{"compound": "FeGaO3", "space_group": "P63/mmc", "method": "DFT-PBEsol", "remark": "not the ground state", "D_calc [g/cm3]": 5.515, "⟨dNN⟩ [Å]": 1.950, "length of lattice vector a [Å]": 3.190, "length of lattice vector c [Å]": 11.86, "average distance from the Fe site to its 6 nearest neighbors [Å]": 2.084, "expt.": "FeGaO3 (phase not stated): density 5.53 g/cm³ (Ga(2-x)Fe(x)O3 with x about 1, orthorhombic)"}
{"compound": "Sr2PtO4 (strontium platinum oxide)", "space_group": "Cmmm", "method": "DFT-r2SCAN", "remark": "without LO-TO splitting", "highest-frequency Γ mode without LO–TO splitting [cm⁻¹]": 531}
{"compound": "copper aluminum selenide (CuAlSe2)", "space_group": "P42/m", "system": "ε_biax = +0.75% in the (001) plane", "method": "DFT-HSE06", "calculated band gap Eg [eV]": 3.79, "expt.": "unstrained CuAlSe2 (I-42d): band gap 2.61 eV (diffuse reflectance)"}
{"compound": "Y4AsP2Te", "space_group": "Cmmm", "method": "DFT-PBEsol", "lowest Γ-point phonon frequency excluding acoustic modes (imaginary reported as negative) [cm⁻¹]": 90.07}
{"compound": "SnBrI", "space_group": "C2/m", "system": "lattice parameters set to PbBrI values", "method": "DD-RSH-CAM", "calculated lowest direct band-gap energy E_dir [eV]": 3.053}
{"compound": "MnRh", "space_group": "Pm-3m", "system": "+1.6% biaxial strain in the (110) plane", "method": "DFT-PBEsol", "remark": "without LO-TO splitting", "highest-frequency Γ mode without LO–TO splitting [cm⁻¹]": 233}
{"compound": "HfNbNiSi3 (hafnium niobium nickel silicide)", "space_group": "Amm2", "method": "SCAN", "remark": "doubtful: it includes the strain energy of another functional's geometry", "E_form [eV per atom]": -0.44}
{"compound": "SrGaAlTe4 (strontium gallium aluminum telluride)", "space_group": "P4/nbm", "method": "DFT-HSE06", "E_form [eV per atom]": -0.95}